When ZnCN2 (I-42d) is measured, the band gap is 4.32 eV (indirect gap). ZnCN2 (I-42d) was studied in DFT-r2SCAN, where its calculated VBM–CBM gap equals 3.86 eV.
Ti2NbO6 (P-31m) was studied in r2SCAN, from the optical spectrum, where its Drude plasma frequency equals 1.82 eV.